We ran DFT (r2SCAN) on TaW2N3 in P-6m2 (remark: doubtful) and found that its electrical resistivity at 300 K is 62.3 μΩ-cm. When white tin (tin) is calculated with DFT (r2SCAN), the electrical resistivity at 300 K is 11.0 μΩ-cm. When Sn (I41/amd) is measured, the resistivity is 11.5 μΩ cm (body-centred tetragonal, 298 K). We ran DFT (r2SCAN) on TaNbMo2 in Fm-3m, No. 225 (on the lattice of TaWMo2) and found that its electrical resistivity at 300 K is 4.1 μΩ-cm. We ran DFT (r2SCAN) on rock-salt TaC in Fm-3m (at 15 GPa) and found that its electrical resistivity at 300 K is 15.3 μΩ-cm. Experiment gives TaC (fcc, Fm-3m) at ambient pressure a resistivity of 30 μΩ cm (293 K). We ran DFT (PBEsol) on L10 PdZn and found that its electrical resistivity at 300 K is 3.8 μΩ-cm. When CsCl-type RhMg in Pm-3m is calculated with DFT (PBEsol), the electrical resistivity at 300 K is 5.0 μΩ-cm. We ran DFT (r2SCAN) on rock-salt ScAs in Fm-3m and found that its electrical resistivity at 300 K is 17.4 μΩ-cm. Experimentally, ScAs (Fm-3m) has a resistivity of 219 μΩ cm (powder, 300 K, four-lead). We ran DFT (PBEsol) on NbRe2 in I4/mmm, No. 139 and found that its electrical resistivity at 300 K is 15.0 μΩ-cm.